Computed values

Calculations on a neutral missing zirconium atom in monoclinic TaZrS4 (space group No. 10) (24-atom cell) with rVV10 yield a DOS near E_F (about ±0.4 eV) of 0.138 states/eV per atom. With LDA, we obtain for a freestanding sheet of monoclinic Hf2VS4Te2 (space group No. 12) (2 layers) (remark: doubtful) a DOS near E_F (about ±0.2 eV) of 0.552 states/eV per atom. With PBE0-1/3, we obtain for ceria (CeO2) (space group No. 225) a calculated width of the largest electronic gap close to E_F of 5.476 eV and a calculated ε(lowest unoccupied) − ε(highest occupied) of 5.476 eV. Experiment gives it a band gap of 3.23 eV (fluorite, diffuse reflectance). With PBEsol, we obtain for orthorhombic In3PAs2 (100) (space group No. 44) (4.3 Å film) a surface energy per unit area of 0.49 J m⁻². Calculations on rhombohedral Bi2ScAlO6 (space group No. 146) with LDA (remark: doubtful: it includes the strain energy of another functional's geometry) yield an E_form of -2.43 eV per atom. With PBEsol, we obtain for MgCu2SiSTe3 (space group Cm) a hole eff. mass (directional harmonic avg.) of 0.293 m_e, a modulus of rigidity (Hill average) of 22.21 GPa, a modulus of elasticity (Hill average) of 59.28 GPa, a Poisson's ratio (Voigt–Reuss–Hill average) of 0.334, a polycrystalline longitudinal sound velocity of 4.224 km s⁻¹ and a transverse elastic wave velocity in the polycrystal of 2.108 km s⁻¹. With WC, we obtain for a neutral Mo vacancy (site 2 of 4) in Mo7Ag (space group C2/m) (32-atom cell) a DOS near E_F (about ±0.4 eV) of 0.777 states/eV per atom. With revTPSS, we obtain for tetragonal HfZr2CrN4 (space group No. 119) a DOS near E_F (about ±0.4 eV) of 0.366 states/eV per atom, a spin polarisation near the Fermi level of 29.40 % and a largest atomic spin magnetic moment of 2.916 μB. With HSE06, we obtain for a niobium-for-tantalum substitution in tetragonal ScGe2TaO8 (space group No. 82) (1 in 4) a substitution energy of 0.83 eV. With r²SCAN+D3(BJ), we obtain for Tl3AlGa2Se4Te2 (space group Cm) a mean atomic volume of 29.9 Å³/atom. Calculations on the (100) surface of Gd2CoAl4Ge2 (space group I4/mmm) (6.2 Å film) with PBEsol yield a surface energy per unit area of 1.54 J m⁻². With r2SCAN, we obtain for monoclinic Zn2Cr3O8 (100) (space group No. 12) (4.7 Å film) a work function of 5.36 eV. With HSE06, we obtain for a tellurium-for-bromine substitution in trigonal Cs2LiIrBr6 (space group No. 164) (1 in 18) a substitution energy of 2.08 eV. Calculations on a bromine-for-polonium substitution in monoclinic Sr2MgPoO6 (space group No. 12) (1 in 4) with vdW-DF2 (remark: doubtful: it includes the strain energy of another functional's geometry) yield a substitution energy of 4.98 eV. Calculations on a neutral magnesium self-interstitial in orthorhombic Mg5Y3 (space group No. 65) (32-atom cell) with HSE06 yield a DOS near E_F (about ±0.4 eV) of 0.591 states/eV per atom. Calculations on Bi substituting for Se (next to 4 Cd) in Cd7HgS6Se2 (space group P3m1) (1 in 6) with r²SCAN+D3(BJ)-ATM (remark: doubtful: the moment doesn't fit the electron count, so bands are partly filled on this k-mesh) yield a total spin magnetic moment of the cell of 0.755 μB and a largest atomic spin magnetic moment of 0.231 μB.